According to r2SCAN, the (100) surface plane of CsAuH₃ (cesium gold hydride) (space group I4/mmm) (slab thickness = 6.2 Å) has a calculated bandgap of 3.8 eV. According to HSE06, a (001) slab of In₂HfO₅ (indium hafnium oxide) (~11 Å thick, indexed on the ordered crystal's axes, outermost In replaced by Ga) has a calculated bandgap of 3.8 eV. At the HSE06 level, Ag3Cu (space group R-3m) shows a calculated bandgap of 0.0 eV. According to r2SCAN, intermetallic MgNb₂Ir₃(110) (space group P4/mmm) (slab thickness = 6.2 Å) has a calculated bandgap of 0.0 eV. At the HSE06 level, a (111) slab of Pd₂Ni₆N (palladium nickel nitride) (~8 Å thick, indexed on the ordered crystal's axes, outermost Ni replaced by Cu) shows a calculated bandgap of 0.0 eV. According to PBEsol0, Tl₃Ga₃Se₄Te₂ (space group Cm) has a calculated bandgap of 0.7 eV. According to LDA, intermetallic Ga₈Al₃(100) (space group C2/m) (slab thickness = 8.5 Å) has a calculated bandgap of 0.0 eV. At the LAK level, HfTiS₂ (hafnium titanium sulfide) (space group Imm2) shows a calculated bandgap of 0.0 eV. According to TASK, CsRbI₂Cl₁₂ (space group R-3m) has a calculated bandgap of 2.9 eV. According to HSE06, CsVN2 (space group I41/amd) has a calculated bandgap of 1.3 eV. At the HSE06 level, Sr₂MgSb₂ (strontium magnesium antimonide) (space group Cmc2₁) shows a calculated bandgap of 1.3 eV. At the PBEsol level, the (110) surface of ZnAl3 (space group P4/mmm) (6.0 Å film) shows a calculated bandgap of 0.0 eV. According to DD-r2SCANH, Sr₃CaZr₄O₁₂ (strontium calcium zirconium oxide) (space group Pm) has a calculated bandgap of 6.2 eV. According to HSE06, the (100) surface of BaGa (space group I4/mmm) (7.3 Å film) has a calculated bandgap of 0.0 eV. According to HISS, the (101) surface plane of PdCo₂Ge₂ (palladium cobalt germanide) (space group P4/mbm) (slab thickness = 8.8 Å) has a calculated bandgap of 0.0 eV. At the r2SCAN level, intermetallic HfZrFe₂Cu (space group Cc) shows a calculated bandgap of 0.0 eV. According to r2SCAN+D3(BJ)-ATM, the (0001) surface plane of Sc₆Sn₂O (scandium tin oxide) (space group P-3m1) (slab thickness = 20.4 Å) has a calculated bandgap of 0.0 eV. At the HSE06 level, Zr3Zn4In2 (space group C2/m) shows a calculated bandgap of 0.0 eV. At the DD-PBE0 level, FrNaS (francium sodium sulfide) (space group Cmcm) shows a calculated bandgap of 2.8 eV. According to HSE06+D3(BJ), PtPd₃Se₈ (platinum palladium selenide) (space group C2/m) has a calculated bandgap of 0.0 eV. According to HISS, a (001) slab of intermetallic Sr₂Sn (approximately 10 Å thick, with Ba on the outermost Sr sites) has a calculated bandgap of 0.5 eV. At the r2SCAN level, intermetallic Ti₄NiZn (space group P4/mmm) shows a calculated bandgap of 0.0 eV. According to HSEsol, intermetallic TiGa₂(001) (space group I4₁/amd) (slab thickness = 6.0 Å) has a calculated bandgap of 0.0 eV. According to HISS, NaFeF₃ (sodium iron trifluoride) (space group Pnma) has a calculated bandgap of 4.8 eV. At the PBEsol level, intermetallic Ta₄WMn₅ (space group P4/mmm) shows a calculated bandgap of 0.0 eV. According to AM05, 2H-SiGe has a calculated bandgap of 0.4 eV. Experimentally, Si0.5Ge0.5 (alloy, amorphous) has an optical gap of 1.45 eV (film, hydrogenated a-Si,Ge:H, about 50 at.% Ge, glow discharge, Tauc plot). At the rVV10 level, MoSSe (space group Pnnm) shows a calculated bandgap of 0.8 eV. As measured, MoSSe (Janus 1H monolayer, P3m1) has an optical gap of 1.75 eV (monolayer, 77 K, photoluminescence). According to HSE06, intermetallic La₃IrPt₂(100) (space group C2/m) (slab thickness = 6.9 Å) has a calculated bandgap of 0.0 eV. According to HSE06, MgZn₄S₄Te(11-20) (space group R3m) (slab thickness = 3.9 Å) has a calculated bandgap of 3.9 eV. At the HSE12+SOC level, the (001) surface plane of WMo₂Si₆ (tungsten molybdenum silicide) (space group Fmmm) (slab thickness = 20.3 Å) shows a calculated bandgap of 0.0 eV. At the rSCAN level, the (0001) surface of YBiO3 (space group R-3) (9.8 Å film) shows a calculated bandgap of 3.1 eV. In experiments on YBiO3 (defective fluorite-type cubic, Fm-3m), the smallest direct gap is 3.6 eV (film, spectroscopic ellipsometry and optical transmission). At the BEEF-vdW level, intermetallic Rh₅Cu(110) (space group C2/m) (slab thickness = 13.6 Å) shows a calculated bandgap of 0.0 eV.